## CoCr₂O₄ spinel
HSE06 hybrid DFT results
bulk modulus K at the HSE06 level: 201 GPa
elastic shear modulus μ at the HSE06 level: 88 GPa
modulus of elasticity (HSE06): 230 GPa
measured: bulk modulus = 209 GPa (powder, synchrotron XRD in diamond anvil cell)

## rutile GeO2 [P42/mnm]
HSE06 hybrid DFT results
bulk modulus K at the HSE06 level: 253 GPa
elastic shear modulus μ at the HSE06 level: 151 GPa
modulus of elasticity (HSE06): 377 GPa
measured: bulk modulus = 258 GPa (rutile, K' assumed 7), shear modulus = 150.8 GPa (rutile structure, 298 K, isotropic average), Young's modulus = 378 GPa (tetragonal)